Formula  Space group  Case  Functional  Volume [Å^3/atom]  lab value
Bi1 Fe2 O5  Pbam  -  r2SCAN+U  12  -
Ni1 O32 Sn2 Ti13  Immm  -  r2SCAN+U  11  -
Ge1 Ni7  Fm3̄m  -  DFT (r2SCAN)  11  -
In1 S2 Ta13  P4/mmm  -  DFT (r2SCAN)  19  -
Au3 Co1 Pb4 Y4  P4̄3m  -  DFT (PBEsol)  25  -
Be4 N4 Ti1  P2/c  NSP calculation  DFT (r2SCAN)  8  -
Cu3 O4  C2/c  -  r2SCAN+U+rVV10  11  -
Cs2 F6 La1 Rb1  P2₁/c  -  DFT (r2SCAN)  24  -
Cd1 F2 S2 Sr2  P4₂/nmc  -  DFT (r2SCAN)  21  -
monoclinic Y2O3  C2/m  -  r2SCAN+rVV10  14  Y2O3 (Ia-3): volume = 14.81 Å³/atom (diffraction)
Na1 Rb2 Se4 V1  Fddd  -  r2SCAN+rVV10  33  -
Bi1 In1 Rh1  Fmmm  -  DFT (r2SCAN)  21  -